DFT results

a parallel bilayer of MoSe2 in AbA BcB stacking, under a vertical pressure of 4 GPa, sites lettered from the bottom, anions in capitals | r²SCAN+rVV10 (remark: not checked against measurements) | VBM at Γ relative to the vacuum level above -5.126 eV | fraction of the VBM state localized on layer 1 from the bottom 46 % | fraction of the VBM state localized on layer 2 from the bottom 54 % | K-point conduction-band minimum (CBM) measured from the upper-surface vacuum level -4.136 eV | fraction of the CBM state localized on layer 1 from the bottom 100 % | fraction of the CBM state localized on layer 2 from the bottom 0.00 %
one Ar atom on free-standing pristine monolayer InSe | RPBE-D3(0) on r²SCAN+rVV10 geometries (remark: r2SCAN+rVV10 missed its lab check on the few such cases measured) | E(physisorbed system) − E(clean surface) − E(free adsorbate) -0.079 eV | energy of the local minimum inside the opening referenced to the gas-phase species 2.58 eV
a-InGaZnO₄, Zn atom (bonded to 3 O; to 4 O without the defect; 2.53 Å from the defect) at an O vacancy (charge 0; the missing O was bonded to 1 In, 1 Ga and 2 Zn; nearest metals Ga at 1.8 Å, In at 2.3 Å, Zn at 2.5 Å, Zn at 2.5 Å and Zn at 3.2 Å) | r2SCAN (remark: such values missed their lab check; a learned potential made the glass) | C_Q(⁶⁷Zn) 49.7 MHz | asymmetry parameter η of the electric field gradient tensor 0.28
Sr–Tc pair (neutral atoms, isolated), spin treatment: unrestricted, state: lowest found | scalar-relativistic ωB97M-V (remark: unlike r2SCAN's) | Nα − Nβ at R = 0.35 Å 3
C1 Rh3 Sc1 (space group Pm3̄m, No. 221), structure optimized with r2SCAN | r²SCAN + spin-orbit coupling (remark: its Fermi surface is small, so slight doping could change this greatly) | ρλ at constant λ 220 ×10⁻¹⁶ Ω m²
S-for-Sc substitution at the CSL interface of Al₃Sc(111) and WC-type TaN(0001) (N-terminated), 1 solute per 0.87 nm², 1:4 surface unit cell match, twist angle 0°, TaN strain -1.6% and -1.6% | r2SCAN (remark: not checked against measurements; an idealized interface, with no sites tried inside the TaN) | minimum segregation energy over all sites, relative to a substitutional site in bulk Al₃Sc (negative if bound) -0.92 eV
Si–C bond scission by water in the low-k SiOCH cluster model Si(OH)₃–CH₃ under aqueous conditions, in neat water with 3 additional explicit waters, associative route | LC-ωPBE-D3(BJ)/SMD//B3LYP-D4 (remark: this method missed its lab check; in ωB97M-V/SMD it lies below a neighboring minimum, so is no barrier from that side) | free energy of TS1 with respect to the isolated reactants at 25 °C (Si–O formation with 2 H transfers) 109.9 kJ/mol
beta-gallia, gallium-site germanium (GeGa), tetrahedrally coordinated Ga site, q = +1, without scattering by free carriers, orientation-averaged | PBEsol (partly with r²SCAN force constants) + T-matrix and Boltzmann transport (remark: the same calculation in r2SCAN missed its lab check on dopants that give free carriers; the defect's scattering is probably a little low) | κL at room temperature with 1 × 10¹⁷ defects/cm³ 17.0 W/m-K | lattice thermal conductivity (LTC) with 1 × 10^18 defects/cm^3 at room temperature 17.0 W/m-K | lattice thermal conductivity at room temperature for a defect concentration of 1 × 10¹⁹ cm⁻³ 16.9 W/m-K | κph (T = 300 K, N_def = 1 × 10²⁰ cm⁻³) 16.5 W/m-K | phonon thermal conductivity at room temperature and a defect density of 1 × 10²¹ cm⁻³ 14.0 W/m-K
scandium(III) chloride (space group R3̄, No. 148) | RPBE//rev-vdW-DF2 (remark: not checked against measurements; has imaginary modes) | heat of formation -2.07 eV per atom [experiment: formation enthalpy = -930 kJ/mol (298 K, thermochemical tables)]
the reaction Si2H6* → SiH3SiH2* + H* on Ni-terminated δ-Ni2Si(100) (axes b < a < c) | harmonic transition-state theory on r²SCAN+rVV10//rev-vdW-DF2 (remark: the same calculation in rev-vdW-DF2 missed its lab check on barriers; a bond is so stretched that an adsorbate may be little more than its pieces; it probably has a faster way to split) | 300 °C reverse rate constant per site at unit coverages, log10(k/s⁻¹) 11.7
gaseous MgHCl⁻, doublet, anion of: chlorohydridomagnesium | ωB97X-D3(BJ) | ZPVE 0.132 eV
atomic N on the ferromagnetic Co(0001) surface, lowest-energy site at a coverage of 2.1 N/nm² | rev-vdW-DF2 (remark: this method missed its lab check on pure metals) | N chemisorption energy (gas ref. NH₃ − 3/2 H₂, exothermic negative) 0.31 eV
MoO₂F₂(a) → MoO₂F(a) + F(a) on the Mo(321) facet | harmonic transition-state theory on optB88-vdW//rev-vdW-DF2 (remark: the same calculation in rev-vdW-DF2 missed its lab check on barriers; it probably has a faster way to split) | base-10 logarithm of the forward reaction rate constant in s⁻¹ at 200 °C 9.5 | base-10 logarithm of the forward reaction rate constant in s⁻¹ at 300 °C 10.1 | base-10 logarithm of the forward reaction rate constant in s⁻¹ at 400 °C 10.5 | 300 °C reverse rate constant per site at unit coverages, log10(k/s⁻¹) 3.7 | log10 of the reactive uptake coefficient per gas-surface collision at T = 300 °C 0.0
pristine TiN(100), Ru atom (in O3Ru; bonded to 3 O, and to N of the surface) of the adsorbed product of the step RuO4 → RuO3* + O*, adsorption density 0.86 nm⁻² | r²SCAN on r²SCAN+rVV10 geometries (remark: may be in another magnetic state; the product may have lower forms) | ground-state Bader charge of Ru 1.00 e | q_Bader(Ru) with the core hole (hole charge included) 0.66 e | increase in the adsorbate's Bader electron population with the core hole (an overestimate of the charge transfer) 1.17
silicon dioxide (space group P3₁21, No. 152), α-quartz type, equibiaxial tensile strain in the (0001) plane, relaxed along the plane normal | PBEsol | in-plane Cauchy stress (σ1 + σ2)/2 under 0.8% biaxial strain 0.62 GPa | in-plane Cauchy stress (σ1 + σ2)/2 under 2% biaxial strain 1.43 GPa | in-plane Cauchy stress (σ1 + σ2)/2 under 4% biaxial strain 2.60 GPa | in-plane Cauchy stress (σ1 + σ2)/2 under 6% biaxial strain 4.50 GPa | in-plane Cauchy stress (σ1 + σ2)/2 under 6.5% biaxial strain 5.17 GPa | in-plane Cauchy stress (σ1 + σ2)/2 under 7% biaxial strain 5.89 GPa
reaction RhH(PF3)4(g) + Al(C2H5)3(g) → RhAl(s) + 4 PF3(g) + 3 C2H4(g) + 2 H2(g) | RPBE//rev-vdW-DF2 (remark: this method missed its lab check, putting depositions too far uphill) | electronic energy of reaction 1.73 eV | free energy change of the reaction at 200 °C, 1 bar of each gas -3.59 eV | free energy change of the reaction at 300 °C, 1 bar of each gas -4.55 eV | free energy change of the reaction at 400 °C, 1 bar of each gas -5.50 eV
fluorinated monoclinic ZrO2(-111), with 18.0 F per nm², reaction Zr(C2H5)2* + F* + C2H6(g) → Zr(C2H5)3* + HF(g) at a top Zr atom (originally bonded to already come out onto the surface, 6.4 Å from its site, and has 6 F), in a rebuilt form of the surface, 1.33 nm² cell | HSE06-D3(BJ)//r²SCAN+rVV10 (remark: not checked against measurements; includes a rearrangement of the surface; the surface has many rebuilt forms, and lower ones may exist; the surface is metastable, as it has a lower form) | reaction energy of the ligand's uptake 2.59 eV
a-In–Ga–Zn–O with cation ratio In:Ga:Zn = 3:1:2, O atom (bonded to 4 In at 2.14 to 2.31 Å), pristine, quenched model 1 | r²SCAN with semicore states (remark: such values missed their lab check; a learned potential made the glass; the sign means little, as η is near 1) | nuclear quadrupole coupling constant C_Q of ¹⁷O 2.35 MHz
non-crystalline Si₃N₄ with surface concentrations [NH₂] = 4.3 nm⁻² and [NH] = 4.3 nm⁻², etch step (*N)2SiF2 + H2O(g) → (*N)SiF2(OH) + *NH (H2O breaking the Si-N back bond; once the site has reacted with 1 HF; the site also has a dative bond to *NH), at the Si that starts bonded to F at 1.64, F at 1.68, N at 1.86, N at 1.96 and N at 1.97 Å, whose 1.96 Å bond breaks, 1.16 nm² cell | HSE06-D3(BJ)//r²SCAN+rVV10 (remark: not checked against measurements; one patch of a glass that a learned potential made; one site of one small amorphous model; other bonds change too; the surface is metastable, as it has a lower form) | product energy relative to the separated reactants at the best site found -3.91 eV
BN (space group F-43m), coherent twin boundary on (111), a rotation twin, under 2% compressive biaxial strain in the plane, repeated every 36 Å | TASK on r²SCAN geometries (remark: not checked against measurements) | calculated Eg without the fault 5.398 eV
non-crystalline silicon oxycarbide containing 9 atom % C but no H (simulation cell Si₄₂C₁₀O₆₄), reaction Si-O + HF → Si-F + H-O of one molecule with one Si-O bond, for one representative 1.6 Å Si–O bond, attacked Si coordinated by 3 O and 1 C, leaving O by 2 Si, Si–O–Si angle 131° | PBE0-D3(BJ) on r²SCAN+rVV10 geometries (remark: not checked against measurements; the glass is a bond-switching model) | energy of the pre-reaction complex relative to the gas-phase molecule and the bare glass -0.36 eV
gaseous TiCp(NH2), name: amido(cyclopentadienyl)titanium | CCSD(T)//ωB97X-D3(BJ) (remark: not checked against measurements) | ionization energy without geometry relaxation 6.14 eV | AIE 6.04 eV
polar Pca2_1 Hf₀.₅Zr₀.₅O₂(001) slab between the (110) faces of two molybdenum electrodes shorted together, 8 cation planes thick, ordered alloy, bcc Mo strained to fit the film, abrupt single-domain model, polarization counted from cubic fluorite, with 1/2 O added for each outermost cation at its top interface, at the bottom electrode | TASK on r²SCAN+rVV10 geometries (remark: the same calculation in r2SCAN+rVV10 missed its lab check; includes any change in the interface's bonding) | change in electron Schottky barrier height on polarization reversal (P away from minus toward the electrode) 0.20 eV
diamond cubic elemental silicon (space group Fd3̄m, No. 227), iron interstitial defect adjacent to an indium substitutional (Feᵢ–In_{Si}), charge +1, spin 2, about Cs symmetry, nucleus: Si with 4 Si at 2.35 to 2.40 Å and 1 Fe at 2.74 Å, 2.74 Å from the atom with the most spin, mean of 2 alike | DD-PBE0 on HSE06 geometries | spin density integrated over the atom's Voronoi cell 0.036 electrons
gas-phase reaction InMe3(NHMe2) → InMe3 + HNMe2 | PBE0-D3(BJ) (remark: this method missed its lab check) | BDE at 298 K 74.1 kJ/mol | reaction entropy at 298 K and 1 bar 162 J/(mol K)
GaP(001) 2×2 surface under H coverage, reaction H* → H(g) (desorption of a radical) at a surface P atom, one H atom per surface dimer, 1.18 nm² supercell | r²SCAN+rVV10 (remark: not checked against measurements) | energy of desorption 3.41 eV
a-InGaO (In:Ga = 2:1), O atom (bonded to 2 In and 1 Ga at 1.83 to 2.22 Å), pristine, quenched model 1 | r²SCAN with semicore states (remark: such values missed their lab check; a learned potential made the glass) | nuclear quadrupole coupling constant C_Q of ¹⁷O 4.71 MHz
WSi2 (space group I4/mmm), antisite disorder, long-range order parameter 0.50, where 1 is ordered and 0 random | PBEsol (remark: the lattice partly rebuilt itself on relaxing; a cell changed shape, which a film might not allow) | shortest W–W distance 2.51 Å | closest W···Si contact 2.39 Å | shortest Si–Si distance 2.31 Å
adsorbed Mo(CO) on Si-terminated Mo₃Si(110) | optB88-vdW//rev-vdW-DF2 (remark: the same calculation in rev-vdW-DF2 missed its lab check) | energy of formation from Mo(s), CH₄(g), H₂O(g) and H₂(g) 2.04 eV
a-InGaO (In:Ga = 1:5), O atom (bonded to 3 Ga; 1.86 Å from the defect) at interstitial H (charge -1; as a hydroxyl; nearest metals Ga at 2.5 Å, In at 2.6 Å, Ga at 2.7 Å, Ga at 3.0 Å and Ga at 3.1 Å) | HSE06 on r²SCAN geometries (remark: such values missed their lab check; a learned potential made the glass; metals trap two of the electrons, and in HSE06 such forms are almost never as stable as charge +1) | nuclear quadrupole coupling constant C_Q of ¹⁷O 4.19 MHz
reaction Ru(Cp)* + O* → Ru(cyclo[CCHCHCHCH])* + OH* on Ru(10-15) | harmonic transition-state theory on RPBE//rev-vdW-DF2 (remark: the barrier may be far too high, as the path may not begin at the reactant's lowest pose) | log₁₀(k1/s⁻¹), forward step, per site with θ = 1 for each adsorbed reactant, T = 200 °C -2.6 | log₁₀(k1/s⁻¹), forward step, per site with θ = 1 for each adsorbed reactant, T = 300 °C 0.1 | log₁₀(k1/s⁻¹), forward step, per site with θ = 1 for each adsorbed reactant, T = 400 °C 2.0 | 300 °C reverse rate constant per site at unit coverages, log10(k/s⁻¹) 4.6
an O vacancy with added N near the interface of amorphous Al2O3 on amorphous InGa3Zn2O8, 0.8 Å into the amorphous InGa3Zn2O8 from interface 2 | HISS (remark: one site in one model; includes a wider rearrangement of the stack; the same calculation in HSE06 missed its lab check) | thermodynamic transition level ε(+4/+3) relative to the valence band maximum of amorphous InGa₃Zn₂O₈ 1.72 eV | thermodynamic transition level ε(+3/+1) relative to the valence band maximum of amorphous InGa₃Zn₂O₈ 2.01 eV